First-principles data

B2 VRu in Pm3̄m | rSCAN | mean atomic volume 13.3 Å3/atom [experiment: volume 13.50 Å³/atom (diffraction)]
Cs2LiInF6 in P-3m1, +2.25% shear strain between [11-20] and [0001] | vdW-DF-cx | lowest q = 0 optical phonon frequency ν_opt (minus sign if imaginary) 42.63 1/cm
WRuCoNi in Pmmm, (001) biaxial strain, ε = +1% | hybrid DFT (HSE06) (remark: doubtful) | E(ε) − E(0) 2.725 meV per atom | average of the two in-plane principal stresses (tension taken as positive) 3.331 GPa
SrMgCd₅ in I4̄m2 | hybrid DFT (HSE06) | computed energy gap 0.00 eV
strontium orthoplumbate in Cmce, constrained to the Sr₂SnO₄ lattice | hybrid DFT (HSE06) | computed energy gap 2.91 eV [experiment: Sr2PbO4 (Pbam): optical gap 1.75 eV (roughly, at room temperature, by diffuse reflectance, on a powder)]
orthorhombic disilver selenide | PET-OMAD-S (machine-learned potential) | B_0 75 GPa
Li₂TlBiBr₆ in R3̄ | optB88-vdW | computed smallest valence-to-conduction band gap at the same k-point 2.824 eV
anhydrous calcium sulfate in Pmn2₁ | DFT (r2SCAN) | mean atomic volume 12.8 Å3/atom [experiment: CaSO4 (Cmcm): volume 12.63 Å³/atom (diffraction)]
Al₃InSe₄ in Pm3̄m, +0.8% [110] uniaxial strain | hybrid DFT (HSE06) | mean atomic volume 21.5 Å3/atom
LaCu2Au in P4/mmm, on the lattice of LaPd2Au | DFT (PBEsol) (remark: without LO-TO splitting) | maximum zone-center phonon frequency (no LO-TO splitting) 163 1/cm
MoTiCN in P2/m | HISS | density of states within about 0.2 eV of the Fermi energy 0.278 states/eV per atom
Hf3TiC4 in Cmmm | MACE-MPA-0 (machine-learned potential) | lowest q = 0 optical phonon frequency ν_opt (minus sign if imaginary) 127.6 1/cm